In the lab, MgB2 (P6/mmm) at ambient pressure shows a band gap of 0 eV (a metal, no gap). Calculations on AlB2-type magnesium diboride (at p = 5 GPa) with PBEsol yield a calculated bandgap of 0.00 eV.

Calculations on In2Al2P3As (P3m1) with PBEsol yield a calculated bandgap of 1.31 eV.

Calculations on Hf2CB (R-3m) with PBEsol yield a calculated bandgap of 0.00 eV.

Calculations on YPbS2 (yttrium lead sulfide) (P4/mmm) with PBEsol yield a calculated bandgap of 0.00 eV.

Calculations on InAl2N3 (indium aluminum nitride) (P3m1) with PBE0 yield a calculated bandgap of 3.02 eV.

As measured, unstrained SiO2 (P42/mnm) has an optical gap of 8.75 eV (single crystal, 290 K, optical absorption threshold). With HSE06@PBE, we obtain for stishovite (SiO2) (P42/mnm) (-3.6% uniaxial strain along [110], other dimensions held) a calculated bandgap of 7.97 eV.

Calculations on MgInAlO4 (R3m) with PBE+D4+U yield a calculated bandgap of 2.61 eV.

In the lab, AlP (zincblende, F-43m) at ambient pressure shows a band gap of 2.45 eV (298 K, indirect). With GW (G₀W₀@PBEsol), we obtain for zinc-blende AlP (F-43m) (at 1.5 GPa) a calculated bandgap of 2.25 eV.

Calculations on Hf2N2S (P-3m1) (at 6 GPa) with HSE06@PBE yield a calculated bandgap of 1.86 eV.

With r²SCAN, we obtain for L12 TiPd3 ([001] axis strained uniaxially by +1.6%) a calculated bandgap of 0.00 eV.

Experiment gives unstrained BAs (cubic (zinc blende), F-43m) a band gap of 1.82 eV (single crystal, 300 K, UV-visible absorption). Calculations on zinc blende boron monoarsenide (under biaxial strain of +3% in the (001) plane) with LDA (VWN) yield a calculated bandgap of 0.52 eV.

Measurements on unstrained C (graphite, P63/mmc) find a band gap of 0.0 eV (0 K). Calculations on graphite (carbon) (P63/mmc) (under biaxial strain of +0.5% in the (0001) plane) with HSE06 yield a calculated bandgap of 0.00 eV.

As measured, BeTe (F-43m) at ambient pressure has a band gap of 2.8 eV (indirect). Calculations on BeTe (F-43m) (at 2 GPa) with GW (G₀W₀@LDA) yield a calculated bandgap of 2.67 eV.

With HSE06@PBE, we obtain for ZrSiC2 (P3m1) ([11-20] axis strained uniaxially by +2.4%) a calculated bandgap of 1.72 eV.

Measurements on InN (P63mc) find a band gap of 0.7 eV (photoluminescence). With PBE0, we obtain for wurtzite InN (P63mc) a calculated bandgap of 1.35 eV.

With PBEsol, we obtain for BeZnSe2 (beryllium zinc selenide) (R3m) ((0001) in-plane biaxial strain of +1.5%, no out-of-plane cell relaxation) a calculated bandgap of 2.14 eV.

With PBEsol, we obtain for TiRuNiSi2 (titanium ruthenium nickel silicide) (I-4m2) a calculated bandgap of 0.00 eV.

Measurements on unstrained InTe (tetragonal TlSe-type, I4/mcm) find a band gap of 0.4 eV (77 K, scanning tunnelling spectroscopy). With r²SCAN, we obtain for rock salt indium(II) telluride (under biaxial strain of -1% in the (111) plane) a calculated bandgap of 0.00 eV.

Calculations on Zr3MoAl2N2 (zirconium molybdenum aluminum nitride) (P3m1) with PBEsol yield a calculated bandgap of 0.00 eV.

Calculations on ScInGaN3 (scandium indium gallium nitride) (P3m1) with LDA yield a calculated bandgap of 1.43 eV.

Measurements on BaS3 (P-421m) find an optical gap of 2.6 eV (give or take 0.1, at room temperature, from a Tauc plot of transmittance, on a polycrystalline film). With PBEsol, we obtain for BaS3 (barium trisulfide) (P-421m) a calculated bandgap of 1.33 eV.

With PBE, we obtain for Sr2CaNSb (P4/mmm) (remark: doubtful: the gap is so narrow that the bands may be crossed or inverted) a calculated bandgap of 0.12 eV.

Experimentally, unstrained HgTe (F-43m) has a band gap of 0.0 eV (300 K). With HSE06, we obtain for wurtzite HgTe (P63mc) (on the lattice of CdTe) a calculated bandgap of 0.00 eV.

Experiment gives unstrained SiC (3C, F-43m) a band gap of 2.4 eV (300 K). With GFN1-xTB (tight binding), we obtain for β-carborundum ([110] axis strained uniaxially by -0.8%) a calculated bandgap of 1.88 eV.

In the lab, unstrained PbSe (halite, Fm-3m) shows a band gap of 0.26 eV (298 K). Calculations on clausthalite (lead monoselenide) ([001] axis strained uniaxially by +1.5%) with SCAN yield a calculated bandgap of 0.60 eV.

Calculations on ZnSO4 (anhydrous zinc sulfate) (I-4) with HSE06@PBE yield a calculated bandgap of 6.66 eV.

Calculations on BeZnS2 (beryllium zinc sulfide) (P3m1) ([0001] axis strained uniaxially by +1%) with PBE0@PBE yield a calculated bandgap of 4.90 eV.

Calculations on Sn3PbTe4 (tin lead telluride) (Pm-3m) with HSE06 yield a calculated bandgap of 0.17 eV.

In the lab, unstrained SrAlSiH (P3m1) shows a band gap of 0.63 eV (powder, optical absorption). Calculations on SrAlSiH (P3m1) (under biaxial strain of -2.25% in the (0001) plane) with PBE0@PBE yield a calculated bandgap of 1.77 eV.

With r²SCAN, we obtain for O1-lithium titanium disulfide a calculated bandgap of 0.00 eV.

As measured, ZnS (F-43m) has a band gap of 3.7 eV (sphalerite, 0 K). Calculations on zinc blende ZnS (F-43m) with r²SCAN yield a calculated bandgap of 2.71 eV.

Calculations on Al4P3N (R3m) with optB88-vdW yield a calculated bandgap of 0.54 eV.